Computed values

Formula	Space group	Case	Theory	Remark	Result	expt.
cubic CoNi₃Si₈ (cobalt nickel silicide)	Pm3̄m, #221	neutral missing silicon atom (V_Si), 24 atoms per supercell	DFT-PBE	-	mean radial shift ⟨Δr⟩ of the defect's first neighbours (negative if inward) 0.036 angstrom; maximum host-atom displacement Δr_max 0.089 angstrom	-
kalininite (Cr₂ZnS₄)	-	-	DFT-PBEsol	-	magnetic moment 0.85 μB/atom	saturation moment per atom = 0.8571 μB (single crystal, in a saturating field, 1.5 K, pulsed-field magnetisation)
Ga2AsSb	P3m1	(11-20) surface, 4.2 Å film	DFT-PBEsol	-	specific surface energy 0.45 J m-2	-
tetragonal Ti-Au compound TiAu₄ (110)	I4/m, #87	film thickness 9.1 Å	WC	-	average DOS within approximately ±0.2 eV of the Fermi level 0.725 states/eV per atom	-
Ga2AlP2As	P3m1	-	DFT-PBEsol	-	formation energy per atom -0.41 eV atom⁻¹	-
B1 YAs (001)	-	film thickness 14.6 Å	DFT-PBE	-	specific surface energy 0.65 J m-2	-
monoclinic RbK₅Cl₆ (rubidium potassium chloride)	C2/m, #12	(010)-oriented surface, film thickness 20.0 Å	DFT-PBEsol	-	average distance from each atom to its closest neighbor 3.080 angstrom; film thickness t from the outermost nuclear positions 17.84 angstrom; minimum atomic pair distance r_min 3.039 angstrom	-
alpha-SnO	P4/nmm	sheet, 2 layers	DFT (LDA)	-	electron affinity (EA) 3.94 eV	SnO (P4/nmm): electron affinity = 3.8 eV (printed film about 4 nm thick, UPS)
CsI	Fm-3m	(110) surface, 13.9 Å film	DFT-PBEsol	-	electron affinity (EA) 1.64 eV	CsI (Pm-3m): electron affinity = 0.1 eV
sulvanite-type NbCu₃S₄	-	iridium replacing niobium (Ir_Nb), substitution level 1/4	DFT-PBEsol	-	ΔE_sub 4.89 eV	-
monoclinic GeHf₅N₈	Pm, #6	neutral missing hafnium atom (V_Hf) (site 3 of 5), relative to the pure elements, supercell of 28 atoms	DFT (LDA)	doubtful: it includes the strain energy of another functional's geometry	defect formation energy 9.84 eV	-
Tl	P63/mmc	-	DFT-r2SCAN	-	average DOS within approximately ±0.2 eV of the Fermi level 0.431 states/eV per atom; mean magnitude of the group velocity on the Fermi surface 10.91 10⁵ m/s	-
orthorhombic ordered Zr₀.₅Ti₀.₅Si	Pmc2₁, #26	neutral missing zirconium atom (V_Zr), 32 atoms per supercell	DFT-PBE	-	average DOS within approximately ±0.4 eV of the Fermi level 0.462 states/eV per atom	-
rhombohedral ordered Ga₀.₄Al₀.₆Sb	R3m, #160	neutral missing antimony atom (V_Sb) (site 1 of 5), 30 atoms per supercell	DFT-PBE	doubtful	net magnetic moment of the simulation cell (spin only) 0.333 μ_B; maximum spin magnetic moment on a single atom 0.033 μ_B	-
orthorhombic Fe-Ni compound FeNi₄ (001)	Immm, #71	film thickness 6.1 Å	PW91	-	average DOS within approximately ±0.2 eV of the Fermi level 1.715 states/eV per atom; spin polarisation in the vicinity of the Fermi level -73.86 %; maximum spin magnetic moment on a single atom 2.550 μ_B	-
hexagonal Y-Ni-Al compound YNiAl	P6̄2m, #189	-	DFT-PBEsol	-	volume 17.6 Å³/atom	-
MnCoNi2B2	Fmm2	-	DFT-PBEsol	-	cell parameter a 4.127 angstrom; b-axis lattice constant 7.165 angstrom; cell length c 6.944 angstrom; calculated density 8.181 g/cm^3; average distance from each atom to its closest neighbor 2.104 angstrom; minimum atomic pair distance r_min 2.063 angstrom	-
TiSi (titanium silicide)	-	film with its surfaces parallel to the (010) planes, ≈12 Å thick, Ti → Ta substitution at the outermost Ti sites	DFT-PBE	-	average DOS within approximately ±0.2 eV of the Fermi level 0.658 states/eV per atom	-
wurtzite ZnO	P63mc	(10-10) surface, 11.4 Å film	DFT-r2SCAN	-	theoretical electronic band gap 1.29 eV	bulk ZnO (P63mc): band gap = 3.2 eV (300 K)
trigonal Co-Ni-Cu compound CoNi₂Cu₃	P3m1, #156	-	SevenNet-0 (machine-learned potential)	-	Hill-averaged shear modulus GH 47.45 GPa; Young's modulus (Voigt–Reuss–Hill average) 130.3 GPa; elastic stiffness constant C11 262.6 GPa; elastic stiffness constant C12 147.9 GPa; elastic stiffness constant C13 112.4 GPa; elastic stiffness constant C33 272.0 GPa	-
orthorhombic Mg₂SiO₄ (010)	Pbam, #55	film thickness 4.4 Å	rigid-ion Morse (force field)	-	specific surface energy 1.84 J m-2	-
rhombohedral GeBiInTe₄	R3m, #160	-	DFT-r2SCAN	doubtful: the gap is so narrow that the bands may be inverted	hole effective mass (harmonic mean over directions) 0.242 m₀	-
trigonal Ru-Pt-Ni compound Ru₂PtNi	P3m1, #156	-	DFT-PBEsol	-	theoretical electronic band gap 0.00 eV	-
tetragonal Co-Ag-Cu compound Co₂AgCu	P4mm, #99	-	MACE-MPA-0 (machine-learned potential)	-	formation energy per atom 0.19 eV atom⁻¹	-